With MACE-MPA-0 (machine-learned potential), we obtain for NbSi₅C₃Ge₃ (P3m1) (remark: doubtful: it includes the strain energy of another functional's geometry) an E_form of 0.13 eV/atom. Calculations on ordered Hg₀.₇₅Zn₀.₂₅Te (P4̄m2) with LDA yield an elastic modulus C44 of 24.13 GPa, a Poisson's ratio from the Hill-averaged bulk and shear moduli of 0.346, a v_L (polycrystal) of 3.050 km/s, a speed of sound (shear waves, polycrystal) of 1.480 km/s and a Θ_D (elastic) of 156.1 K. Calculations on ThPt₂Ge₂ (P4/nmm) ((001)-plane biaxial strain: +1%) with PBEsol yield a V/N of 18.8 Å3/atom. Calculations on Fe₅Pd₄Pt (P4/mmm) with WC yield a density of states within about 0.2 eV of the Fermi energy of 0.634 states/eV per atom, a spin polarization ratio near the Fermi energy of -53.65 % and a highest spin magnetic moment among all atomic sites of 2.975 μB. Calculations on LaCo₂As₂ (I4/mmm) ((001)-plane biaxial strain: +1.5%) with LDA yield a V/N of 16.5 Å3/atom. In experiments on unstrained LaCo2As2 (I4/mmm), the volume is 17.21 Å³/atom (298 K, diffraction). With WC, we obtain for TiW (Cmmm) (-3% [010] uniaxial strain) a density of states within about 0.2 eV of the Fermi energy of 1.391 states/eV per atom and an average Fermi velocity of 4.068 10⁵ m/s. With PBE+D3(BJ), we obtain for Sr3Ga2O5Cl2 (I4/mmm) (on the lattice of Ca3Ga2O5Cl2) a m_h* (harmonic average over directions) of 1.461 mₑ. With PBE, we obtain for WC-type NbN (P6̄m2) (remark: doubtful: it includes the strain energy of another functional's geometry) an E_form of -1.17 eV/atom. In the lab, NbN (ε, hexagonal, P63/mmc) shows a formation enthalpy of -236.6 kJ/mol, or -1.226 eV/atom. Calculations on SnZnSSe (Pmc2₁) with LDA yield a density of states within about 0.4 eV of the Fermi energy of 0.070 states/eV per atom and an ω_max(Γ) of the simulation cell of 345.1 cm⁻¹. Calculations on Tl₃AsS₃ (R3m) (at 1.5 GPa) with WC yield a m_h* (harmonic average over directions) of 0.317 mₑ. Calculations on Li₄NbAg₃O₈ (C2/m) with revPBE yield a density of states within about 0.4 eV of the Fermi energy of 0.336 states/eV per atom. With PBEsol, we obtain for B2 YZn (Pm-3m) a density of states within about 0.2 eV of the Fermi energy of 1.161 states/eV per atom, an average Fermi velocity of 2.794 10⁵ m/s, a free-carrier plasma energy averaged over all directions of 4.149 eV and a (ρλ)_avg over directions of 10.01 10⁻¹⁶ Ω m².